{"formula": "A15 Mo3Si", "sg": "Pm-3n", "measured": "formation enthalpy -125.2 kJ/mol (298 K, combustion calorimetry)", "xc": "DFT (r2SCAN)", "E_form [eV per atom]": -0.3}